First-principles data

We ran HSE06@PBE on the (100) surface of CaCdF4 (C2/m) (18.7 Å film) and found that its computed bandgap energy is 6.47 eV.

When ordered In<sub>0.8</sub>Ga<sub>0.2</sub>As (Imm2) is calculated with PBEsol, the computed bandgap energy is 0.00 eV. When In0.8Ga0.2As (alloy, F-43m) is measured, the band gap is 0.51 eV (film, 300 K, direct, epitaxial single crystal on (100) GaAs, n = 1e17 to 1e18 cm-3, electroreflectance).

When a nanosheet of berndtite (tin disulfide) (P-3m1) (2 ML) is calculated with HSE06, the computed bandgap energy is 2.37 eV. Measurements on SnS2 (P-3m1) find a band gap of 2.27 eV (monolayer).

We ran PBEsol on Pt1 Rh1(110) (P4/mmm) (5.8 Å thick film) and found that its computed bandgap energy is 0.00 eV.

We ran HSE06@PBE on Ta<sub>2</sub>O<sub>5</sub> (tantalum pentoxide) (Pmmn) and found that its computed bandgap energy is 4.09 eV. In experiments on Ta2O5 (phase not stated), the band gap is 4.0 eV.

When Au1 Li3 S2(010) (Ibam) (5.6 Å thick film) is calculated with HSE06@PBE, the computed bandgap energy is 3.11 eV.

We ran HSE06 on Al1 As1 In1 N1 (P3m1) and found that its computed bandgap energy is 0.00 eV.

We ran HSE06@PBE on Ge2 Mg3 N8 Si2 Zn1 (P1) and found that its computed bandgap energy is 4.60 eV.

When rock-salt GaN (Fm-3m) is calculated with r²SCAN+D3(BJ), the computed bandgap energy is 0.84 eV. As measured, GaN (wurtzite, P63mc) has a band gap of 3.4 eV (optical).

When Zn6P3I2Br (P31m) is calculated with HSE06@PBE, the computed bandgap energy is 1.45 eV.

When In4Ga2TeSe5 (Cm) is calculated with HSE06@PBE, the computed bandgap energy is 0.89 eV.

We ran PW91 on the (110) surface of CoN (F-43m) (7.5 Å film) and found that its computed bandgap energy is 0.00 eV.

When a nanosheet of Hf2 S5 Se3 Zr2 is calculated with HSE06@PBE, the computed bandgap energy is 1.56 eV.

When B2 Cs1 Na4 O6 Rb1 (Pmm2) is calculated with r2SCAN, the computed bandgap energy is 3.72 eV.

We ran HSE06 on trigonal lithium niobate(11-20) (7.7 Å thick film) and found that its computed bandgap energy is 4.01 eV. In the lab, bulk LiNbO3 (R3c) shows a band gap of 4.19 eV (ultraviolet reflectivity).

When C3 Mo1 Ta2 (C2/m) is calculated with r2SCAN, the computed bandgap energy is 0.00 eV.